DFT results

crystal, symmetry, case, method, cell volume per atom [Å³/atom], experiment
Ti2MnRh5B2, P4/mbm, -, PBEsol, 12.4, -
Ta2NiSi2, Immm, -, r2SCAN, 13.9, -
MgAgSb, P4/mmm, -, r2SCAN, 22.3, MgAgSb (I-4c2): volume 22.27 Å³/atom (diffraction)
HfSiO4, I41/amd, -, PBE, 11.1, volume 10.73 Å³/atom (diffraction)
SrLaI4, C2/c, -, r2SCAN+rVV10, 38.8, volume 38.87 Å³/atom (diffraction)
BaPbI4, R-3m, -, vdW-DF-cx, 42.6, -
HfNS, P-3m1, -, r2SCAN, 15.5, -
BeMnSiO4, I-4, -, r2SCAN+U, 10.9, -
KRuS2, C2/c, -, r2SCAN+rVV10, 23.2, -
Hf2Co7, C2/m, no spin, r2SCAN, 12.2, -
Rb2Te, P63/mmc, -, r2SCAN, 42.8, -
Li2GaBO4, Pmn21, -, r2SCAN, 8.8, -